First-principles data

According to r²SCAN, intermetallic TiTa3Co8 in P-4m2 (remark: doubtful) has a magnetic moment per atom of 0.9 μB/atom.

According to PET-OMAD-S (machine-learned potential), CdZnW2O8 in P2 has a modulus of rigidity (Hill average) of 39.32 GPa, a modulus of elasticity (Hill average) of 107.3 GPa, a Voigt-Reuss-Hill Poisson ratio ν_VRH of 0.365, a longitudinal acoustic velocity (polycrystalline average) of 4.825 km/s, a transverse acoustic velocity vT in polycrystalline form of 2.227 km/s and a Debye temperature from elastic constants of 328.5 K.

According to r²SCAN, cesium germanium iodide in P4/mbm (remark: doubtful: differences from other cells or methods may come from unequal k-meshes, smearings or other settings) has a unit-cell parameter a of 8.395 Å, a unit-cell edge length c of 5.982 Å, a crystallographic density Dx of 4.618 g cm⁻³ and an average nearest-neighbour interatomic distance of 3.207 Å.

At the LDA level, a nanosheet of cadmium nickel bromide CdNi2Br6 shows a valence band maximum below the vacuum level of 6.0 eV.

According to r²SCAN, the tin lead zirconium oxide SnPbZr2O6 in Pmm2 has a crystallographic density Dx of 6.906 g cm⁻³, an average nearest-neighbour interatomic distance of 2.115 Å, a unit-cell parameter a of 4.092 Å, a lattice constant b of 8.253 Å, a unit-cell edge length c of 4.303 Å and a ⟨dNN⟩ (Sn site, 4-fold coordination) of 2.329 Å.

At the GGA-PBE level, the cadmium indium aluminum oxide CdInAlO4 in R3m (uniaxial strain ∥ [0001]: +2%, transverse dimensions constant) shows an average nearest-neighbour interatomic distance of 2.039 Å, a shortest Al–X distance (X in the first shell) of 1.882 Å and a distance from aluminum to the furthest atom in its first coordination sphere of 1.941 Å.

At the GGA-PBE level, the lanthanum yttrium aluminum oxide LaYAl2O6 in R32 shows a lowest ω_opt(Γ) (< 0 if imaginary) of -83.78 1/cm, an average electronic part of the relative permittivity of 4.462, a static refractive index n(0) averaged over directions of 2.112 and a ne − no of -0.037.

At the GGA-PBEsol level, the calcium hafnium tin oxide Ca2HfSnO6 in Amm2 shows a crystallographic density Dx of 5.852 g cm⁻³, an average nearest-neighbour interatomic distance of 2.093 Å, a unit-cell parameter a of 4.039 Å, a lattice constant b of 8.060 Å, a unit-cell edge length c of 8.252 Å and a ⟨dNN⟩ (Ca site, 4-fold coordination) of 2.453 Å.

In experiments on BiSBr (Pnma), a = 8.02, b = 4.01, c = 9.7 Å (diffraction, on the paper's own axes). In experiments on unstrained BiSBr (Pnma), the density is 6.83 g/cm³ (298 K, X-ray). At the PBE+D3(BJ) level, demicheleite-(Br) (BiSBr) in Pnma (-4.5% biaxial strain in the (100) plane) shows a unit-cell parameter a of 8.467 Å, a lattice constant b of 3.872 Å, a unit-cell edge length c of 9.292 Å, a crystallographic density Dx of 6.998 g cm⁻³, an average nearest-neighbour interatomic distance of 2.763 Å and a shortest S–X distance (X in the first shell) of 2.646 Å.

In experiments on ZrCo2 (Fd-3m), the bulk modulus is 153 GPa. According to GGA-PBEsol, intermetallic ZrCo2 in Fd-3m has a K0 of 208 GPa.

At the PBE+D3(BJ) level, W2SSe3 in P3m1 (+1.5% isotropic strain within the (0001) plane) shows an εzz (z normal to the (0001) plane) of -0.543 %.

According to SevenNet-l3i5 (machine-learned potential), intermetallic Ru2FeV in Fm-3m has an E_form of -0.1 eV/atom.

At the GGA-PBE level, lanthanum scandate in P-3m1 (remark: without LO-TO splitting) shows a maximum zone-center phonon frequency (no LO-TO splitting) of 607 1/cm.

According to GGA-PBE, In3GaAs2Bi2 in R3m has a crystallographic density Dx of 6.153 g cm⁻³, an average nearest-neighbour interatomic distance of 2.726 Å, a unit-cell parameter a of 4.534 Å, a unit-cell edge length c of 44.65 Å and a ⟨dNN⟩ (Bi site, 4-fold coordination) of 2.845 Å.

According to r²SCAN+D3(BJ), Al3Sb2As in P3m1 has an E_form of -0.3 eV/atom.

According to r²SCAN, the cadmium mercury zinc selenide CdHg4ZnSe6 in Cm has a volume per atom of 28 Å3/atom.

At the LDA level, a nanosheet of MoSeTe shows a computed energy gap of 0.0 eV.

At the rev-vdW-DF2 level, the tantalum niobium carbide Ta2Nb4C3 in P-3m1 (uniaxial strain ∥ [1-100]: +1.5%, transverse dimensions constant) shows a strain energy Es of 4.272 meV per atom and a uniaxial stress (tension positive) of 6.176 GPa.

According to PBE+D3, Pb2CGe in R3m (under +5.4% shear between [0001] and [1-100]) has a Fermi-level density of states of 0.243 states/eV per atom, a strain energy Es of 4.977 meV per atom and a τ of 1.097 GPa.

At the GGA-PBE level, aluminum nitride (uniaxial strain ε = +1% along [11-20]) shows a lowest ω_opt(Γ) (< 0 if imaginary) of 236.9 1/cm.

At the PBEsol+D3 level, CuGaCl4 in Cmmm (at 6 GPa) (remark: doubtful) shows a me* of 0.33 m₀.

According to MACE-MPA-0 (machine-learned potential), Zn2TiSiO6 in R3 has a C44 of 93.09 GPa.

According to r²SCAN, Co2NI in P3m1 has a magnetic moment per atom of 1.2 μB/atom.

At the GGA-PBE level, the tantalum niobium carbide TaNbC in P3m1 shows a volume per atom of 14 Å3/atom.

Measurements on unstrained GaS (layered hexagonal, P63/mmc) find a highest zone-centre phonon of 359 cm⁻¹ (Raman spectroscopy). At the PBE+D3(BJ) level, gallium(II) sulfide in P6_3mc (under +3.38% shear between [1-100] and [11-20]) (remark: without LO-TO splitting) shows a maximum zone-center phonon frequency (no LO-TO splitting) of 358 1/cm.

At the GGA-PBEsol level, the potassium lutetium copper iodide K2LuCuI6 in Fm-3m shows a volume per atom of 37 Å3/atom.

At the GGA-PBEsol level, KBaH3 in Pm-3m (remark: without LO-TO splitting) shows a maximum zone-center phonon frequency (no LO-TO splitting) of 1214 1/cm.

At the GFN1-xTB (tight binding) level, InB3P4 in P-43m (uniaxial strain ε = +1.6% along [111]) shows a volume per atom of 16 Å3/atom.

At the GGA-PBEsol level, Hf3Si3N8 in P-6 shows a lowest ω_opt(Γ) (< 0 if imaginary) of -107.1 1/cm, an average electronic part of the relative permittivity of 5.578, a static refractive index n(0) averaged over directions of 2.362 and a ne − no of 0.068.

According to GGA-PBE, the lithium gallium aluminum oxide Li2GaAlO4 in C2/m has a unit-cell parameter a of 9.796 Å, a lattice constant b of 2.885 Å, a unit-cell edge length c of 5.015 Å, a crystallographic density Dx of 4.150 g cm⁻³, an average nearest-neighbour interatomic distance of 1.993 Å and a β angle of the conventional unit cell of 99.67 °.

According to PBE+U, the rubidium copper iron oxide RbCuFeO2 in C2/m has an E_form of -1.1 eV/atom.

At the MACE-MPA-0 (machine-learned potential) level, double perovskite Ba2ScNbO6 in Fm-3m shows a volume per atom of 14 Å3/atom.